First-principles data

* monoclinic RbN (No. 11): DFT-r2SCAN formation energy per atom -0.14 eV/atom
* orthorhombic NiBeSi (No. 62): DFT-r2SCAN formation energy per atom -0.31 eV/atom
* monoclinic PtGa2SiS6 (No. 14): r2SCAN+rVV10 formation energy per atom -0.68 eV/atom
* trigonal TiSbTe4 (No. 143): r2SCAN+rVV10 formation energy per atom -0.45 eV/atom
* orthorhombic Ti3SiC (No. 62), spin-unpolarized: DFT-r2SCAN formation energy per atom -0.88 eV/atom
* monoclinic La3ScO6 (No. 6), spin-unpolarized: r2SCAN+U formation energy per atom -3.79 eV/atom
* Li7O2 (P21/m): DFT-r2SCAN formation energy per atom -1.25 eV/atom
* Cu2O2(SeO4) (C2/c): r2SCAN+rVV10 formation energy per atom -0.47 eV/atom
* TiWO4 (P21): DFT-r2SCAN formation energy per atom -2.62 eV/atom
* orthorhombic Hf2GeO6 (No. 19): r2SCAN+U formation energy per atom -3.18 eV/atom
* trigonal Pb2InGaTe5 (No. 156): r2SCAN+rVV10 formation energy per atom -0.37 eV/atom
* rock-salt lanthanum monoantimonide: DFT-r2SCAN formation energy per atom -1.53 eV/atom [lab value: formation enthalpy -261.1 kJ/mol (300 K, direct-reaction isoperibol calorimetry)]
* K4RuO4 (I4/m): DFT-r2SCAN formation energy per atom -1.30 eV/atom
* orthorhombic Mn2Pt (No. 63): DFT-r2SCAN formation energy per atom -0.58 eV/atom
* monoclinic FeTa2Te6 (No. 12), spin-unpolarized: r2SCAN+rVV10 formation energy per atom -0.23 eV/atom
* trigonal Hg2InSbTe2 (No. 156): r2SCAN+rVV10 formation energy per atom -0.13 eV/atom
* VMn (Pm-3m): DFT-r2SCAN formation energy per atom -0.22 eV/atom
* rhombohedral TiVO3 (No. 161): r2SCAN+U formation energy per atom -2.89 eV/atom
* orthorhombic Al2ZrO5 (No. 55): DFT-r2SCAN formation energy per atom -3.33 eV/atom
* TiRu3B2 (Pnma): DFT-r2SCAN formation energy per atom -0.50 eV/atom
* monoclinic MgCr(O2)(PO4) (No. 12): r2SCAN+U formation energy per atom -2.29 eV/atom
* tetragonal Ta2RuAu (No. 129): DFT-r2SCAN formation energy per atom -0.24 eV/atom
* orthorhombic BaInNb2N5 (No. 33): DFT-r2SCAN formation energy per atom -0.89 eV/atom
* tetragonal CrO(PO4) (No. 135): r2SCAN+U formation energy per atom -2.07 eV/atom